{"formula": "cubic Cr3NTa3", "sg": "Fd-3m", "xc": "DFT-r2SCAN", "average volume per atom [Å^3/atom]": 13.2}
{"formula": "monoclinic CsO8Pd2Rh2 (100) surface", "sg": "C2/m", "xc": "DFT-r2SCAN", "electron work function [eV]": 4.69}
{"formula": "trigonal MnNi2Sn2", "sg": "P-3m1", "xc": "DFT-r2SCAN", "total magnetic moment per atom [μ_B/atom]": 0.00}
{"formula": "monoclinic C4Sc3Ti3", "sg": "Cm", "case": "dilute limit of O doping", "xc": "DFT-r2SCAN", "heat of solution of oxygen on the carbon sublattice [eV]": -6.68, "ΔH_sol(O on C site) at saturation [eV]": 0.17, "volume change per O atom substituting for C [Å³]": -3.7}
{"formula": "hexagonal As3Ca2Mg2Pt", "sg": "P6_3/mmc", "case": "neutral Vac_Ca", "xc": "DFT-r2SCAN", "net moment change per monovacancy (ΔM_vac) [Bohr magnetons]": 0.00}
{"formula": "Cs4Li3SiSbAs2Te", "sg": "P2/m", "case": "no spin", "xc": "r2SCAN+rVV10", "formation energy [eV per atom]": -0.74}
{"formula": "monoclinic B8N8O6Ti3", "sg": "P2_1", "case": "neutral Vac_N", "xc": "DFT-r2SCAN", "net moment change per monovacancy (ΔM_vac) [Bohr magnetons]": 1}
{"formula": "CePO4", "sg": "P21/c", "xc": "r2SCAN+U", "rigidity modulus [GPa]": 55, "E [GPa]": 143, "observed": "shear modulus 58 GPa (polycrystal), Young's modulus 150 GPa (polycrystal)"}
{"formula": "triclinic Cu3Pd10Sn13Zr13", "sg": "P1", "xc": "DFT-r2SCAN", "mass density [g/cc]": 8.04, "decomposition energy ΔEd (compound minus competing phases) [meV atom⁻¹]": 28, "energy of cohesion [eV per atom]": 5.07, "DOS at the Fermi level [per eV per atom]": 0.23}
{"formula": "Ni4GaSi7", "sg": "P-43m", "case": "(110) surface, no spin", "xc": "DFT-PBEsol", "E_surf [J/m2]": 1.44}
{"formula": "hexagonal BaSc6Se9", "sg": "P-62m", "xc": "DFT-r2SCAN", "surface energy of the most stable facet and termination [J/m2]": 0.30, "work function ϕ of the energetically favoured termination of the easiest-to-form crystal face [eV]": 4.99}
{"formula": "monoclinic Cu2Se3Si", "sg": "Cc", "xc": "DFT-r2SCAN", "calculated minimum direct band gap [eV]": 0.68}
{"formula": "orthorhombic InO(OH) (indium oxide hydroxide)", "sg": "Pmn2_1", "case": "(010)-oriented surface", "xc": "DFT-r2SCAN", "E_surf [J/m2]": 0.86}
{"formula": "orthorhombic CsCu2Te4V", "sg": "Pma2", "xc": "DFT-r2SCAN", "rigidity modulus [GPa]": 10, "E [GPa]": 25}
{"formula": "orthorhombic CaO2Zn", "sg": "Pnma", "xc": "r2SCANh", "formation energy [eV per atom]": -2.40}
{"formula": "trigonal Bi4NaS7", "sg": "P-3m1", "xc": "r2SCAN+rVV10", "average volume per atom [Å^3/atom]": 25.1}